Simulation summary

Within r2SCAN+rVV10, RbRh2P2 (space group I4/mmm, #139) is found to have a formation energy from the elements of -0.83 eV per atom.
Within r2SCAN+rVV10, Rb2K2CdP2 (space group R-3m, #166) is found to have a mean atomic volume of 37.4 Å³/atom.
Co2Ir7C (space group P-3m1, #164) was studied in r²SCAN, where its 58.4 nm reflectivity calculated with time-dependent DFT equals 29.1 %, its 30.4 nm reflectivity calculated with time-dependent DFT equals 2.76 %, its 1/α at 58.4 nm (TDDFT) equals 3.7 nm and its 1/α at 30.4 nm (TDDFT) equals 13.1 nm.
Within r²SCAN, LaB2C2 (space group I4/mcm) is found to have a mean atomic volume of 11.6 Å³/atom. Measurements on LaB2C2 (P4/mbm) find a volume of 11.55 Å³/atom (diffraction).